Simulation summary

DFT (PBEsol) gives Ta (elemental tantalum) (Im-3m) an atomic volume of 17.7 Å³ per atom. Experimentally, it has a volume of 18.01 Å³/atom (diffraction).